With SCAN+rVV10, we obtain for HfZrTi2Pd4Cu4Al4 (space group I-42m) an electronic DOS in a window of about ±0.4 eV centered on the Fermi energy of 0.412 states/eV per atom.
With DFT (r2SCAN), we obtain for FeCo2NiB4 (space group Pm) an electronic DOS in a window of about ±0.4 eV centered on the Fermi energy of 0.343 states/eV per atom.
Calculations on a neutral Cu antisite on the Al site (next to 4 Al, 6 Cu and 2 Zr) in Al5 Cu7 Zr1 (space group No. 5) (26-atom cell) with hybrid DFT (HSE06) yield an electronic DOS in a window of about ±0.4 eV centered on the Fermi energy of 0.282 states/eV per atom.
Calculations on a Ti atom occupying a Zr lattice site (next to 2 Ni and 10 Si) in Ni1 Si3 Zr2 (space group No. 69) (1 in 8) with DFT (r2SCAN) yield an electronic DOS in a window of about ±0.4 eV centered on the Fermi energy of 0.285 states/eV per atom.
With HSE12, we obtain for a Ga atom occupying an Al lattice site (11-fold site) in Al4 Cr1 Pt2 (space group No. 12) (1 in 24) an electronic DOS in a window of about ±0.4 eV centered on the Fermi energy of 0.142 states/eV per atom, a total magnetic moment per cell of 0.016 Bohr magnetons and a maximum atom-resolved spin moment of 3.640 Bohr magnetons.
Calculations on Fe1 Nb14 W1 (space group No. 123) with vdW-DF3-opt1 yield an electronic DOS in a window of about ±0.4 eV centered on the Fermi energy of 1.171 states/eV per atom.
With r2SCAN-L, we obtain for a neutral Zn antisite on the Ca site in Ca1 Si1 Zn1 (space group No. 194) (24-atom cell) (remark: doubtful: the average over energy may be far from the value at the Fermi level itself, and can even change the other way) an electronic DOS in a window of about ±0.4 eV centered on the Fermi energy of 0.201 states/eV per atom.
Calculations on 2H-tantalum disulfide with DFT (LDA) yield an electronic DOS in a window of about ±0.4 eV centered on the Fermi energy of 0.645 states/eV per atom.
Calculations on Al6 Co1 Ge2 (space group No. 157) with DFT (r2SCAN) yield an electronic DOS in a window of about ±0.4 eV centered on the Fermi energy of 0.249 states/eV per atom.
With r2SCAN+SOC, we obtain for Cu5 Pd6 Ta1 (space group No. 65) an electronic DOS in a window of about ±0.4 eV centered on the Fermi energy of 0.337 states/eV per atom.
Calculations on a Na atom occupying a Sr lattice site in ordered Sr$_{0.5}$Ca$_{0.5}$Ga$_{2}$ (space group No. 216) (12.5% Na) with hybrid DFT (HSE06) (remark: doubtful: the k-mesh, or the interpolation on it, may be too coarse) yield an electronic DOS in a window of about ±0.4 eV centered on the Fermi energy of 0.464 states/eV per atom.
Measurements on WV2O6 (P42/mnm) find an ordered moment of 0.9 μB (for V, neutron powder diffraction). With DFT (PBEsol), we obtain for trirutile WV$_{2}$O$_{6}$ an electronic DOS in a window of about ±0.4 eV centered on the Fermi energy of 0.564 states/eV per atom, a spin polarization near the Fermi level of 46.15 % and a maximum atom-resolved spin moment of 1.286 Bohr magnetons.
Calculations on a neutral Au-on-Ga antisite (4-fold site) in SrPdAuGa2 (space group Cmme) (30-atom cell) with DFT (PBEsol) yield an electronic DOS in a window of about ±0.4 eV centered on the Fermi energy of 0.495 states/eV per atom.
With r2SCAN+SOC, we obtain for a neutral vacant Ru site (11-fold site) in P4 Ru6 Sc1 (space group No. 187) (33-atom cell) an electronic DOS in a window of about ±0.4 eV centered on the Fermi energy of 0.482 states/eV per atom.
Calculations on a Cr atom occupying a Mo lattice site (site 2 of 3) in Mo3 Se3 Te5 V1 (space group No. 156) (1 in 9) with optB88-vdW yield an electronic DOS in a window of about ±0.4 eV centered on the Fermi energy of 0.255 states/eV per atom, a spin polarization near the Fermi level of 6.30 %, a total magnetic moment per cell of 2.687 Bohr magnetons and a maximum atom-resolved spin moment of 1.403 Bohr magnetons.
Calculations on a Sc atom occupying an Y lattice site in In2 Y1 Zn1 (space group No. 123) (1 in 8) with hybrid DFT (HSE06) yield an electronic DOS in a window of about ±0.4 eV centered on the Fermi energy of 0.298 states/eV per atom.
With HSE12, we obtain for a neutral Al antisite on the Ni site in D019 trinickel aluminide (24-atom cell) an electronic DOS in a window of about ±0.4 eV centered on the Fermi energy of 0.201 states/eV per atom, a spin polarization near the Fermi level of 11.25 % and a maximum atom-resolved spin moment of 0.803 Bohr magnetons.
With DFT (r2SCAN), we obtain for Co1 Fe14 Ni1 (space group No. 65) an electronic DOS in a window of about ±0.4 eV centered on the Fermi energy of 0.575 states/eV per atom, a spin polarization near the Fermi level of -53.09 % and a maximum atom-resolved spin moment of 2.936 Bohr magnetons.
With hybrid DFT (HSE06), we obtain for F substituting for N in Ti4N (space group Pm-3m) (12.5% F) an electronic DOS in a window of about ±0.4 eV centered on the Fermi energy of 0.634 states/eV per atom.
Calculations on a Na atom occupying a Hf lattice site in C2 Hf1 Ta3 (space group No. 164) (16.7% Na) with DFT (r2SCAN) yield an electronic DOS in a window of about ±0.4 eV centered on the Fermi energy of 0.444 states/eV per atom.
With HISS, we obtain for Fe substituting for Co in CoAl5 (space group I4/mcm) (1 in 4) an electronic DOS in a window of about ±0.4 eV centered on the Fermi energy of 0.252 states/eV per atom.
With DFT (r2SCAN), we obtain for a neutral vacant Cu site in Cu2 Nb1 Zr3 (space group No. 123) (24-atom cell) an electronic DOS in a window of about ±0.4 eV centered on the Fermi energy of 1.150 states/eV per atom.
With rev-vdW-DF2, we obtain for C4 Nb1 Ta1 Ti2 (space group No. 139) an electronic DOS in a window of about ±0.4 eV centered on the Fermi energy of 0.302 states/eV per atom.
Calculations on Mo1 S8 W2 Zr1 (space group No. 25) with r2SCAN+rVV10 yield an electronic DOS in a window of about ±0.4 eV centered on the Fermi energy of 0.246 states/eV per atom.